DFT results

Formula  Space group  Case  lab value  Functional  Remark  Result
α-CaF2  -  -  -  the study of doping limits (r²SCAN, against HSE06's band edges)  -  E_C − E_F at the n-type doping limit 0.18 eV; E_pin(p-type) − E_VBM 0.40 eV
Zn8Se7S  F-43m  -  -  an optimally tuned hybrid (PBE-based)  -  optimally tuned short-range exact-exchange fraction 35.5 %; spread of the Wannier function used for tuning 2.90 Å²
Na2WO4  Fd-3m  (100) surface  -  r²SCAN+rVV10  about 0.7 eV more on a face of like energy  electron affinity E_ea calculated with a semilocal XC functional 1.21 eV; semilocal ionization energy 6.92 eV
Y2ScN3  P-3m1  (10-12) surface  -  HSE06, as a correction to r²SCAN  -  HSE06 electron affinity 2.79 eV; ionization energy of the lowest-energy surface (HSE06) 3.76 eV
fct CoPt  -  neutral vacancy on the Co sublattice  -  r2SCAN  -  M_tot(with vacancy) − M_tot(pristine) -1.92 μB
Ca3TeO6  R-3, No. 148  (11-20) surface plane  -  band alignment (HSE06, as a correction to r²SCAN+rVV10)  from the mean of two faces 0.8 eV apart; about 1.5 eV more on a face of like energy  E_CBM − E_CBM(CdTe) for the most stable facet in HSE06 2.86 eV
β-SnF2  -  -  volume 18.11 Å³/atom (diffraction)  r²SCAN+rVV10  -  cell volume per atom 17.0 A^3/atom
Y7RhPd40Sn8  I4/mmm  -  -  r2SCAN  -  rigidity modulus 49 GPa; elastic modulus 131 GPa